Calculated properties

When Ga2AlAs3 (I-4m2, tetragonal) (uniaxial strain ∥ [100]: +2.25%) is calculated with DFT (PBEsol), the lowest zone-center optical phonon frequency (negative if imaginary) is 71.34 cm⁻¹, the orientation-averaged phonon thermal conductivity at 300 K is 27.79 W/(m·K), the phonon thermal conductivity perpendicular to the c-axis at 300 K is 31.27 W/(m·K) and the Tr(κL)/3 at 300 K with zero isotopic mass variance is 28.16 W/(m·K).
When alpha-quartz SiO2 (P3121) (+1% biaxial strain in the (0001) plane) is calculated with DFT (PBEsol), the lowest zone-center optical phonon frequency (negative if imaginary) is 115.3 cm⁻¹ and the phonon thermal conductivity perpendicular to the c-axis at 300 K is 3.462 W/(m·K). In the lab, unstrained SiO2 (P3121) shows a thermal conductivity of 6.2 W/(m K) (in the basal plane, 295 K, beam-offset frequency-domain thermoreflectance).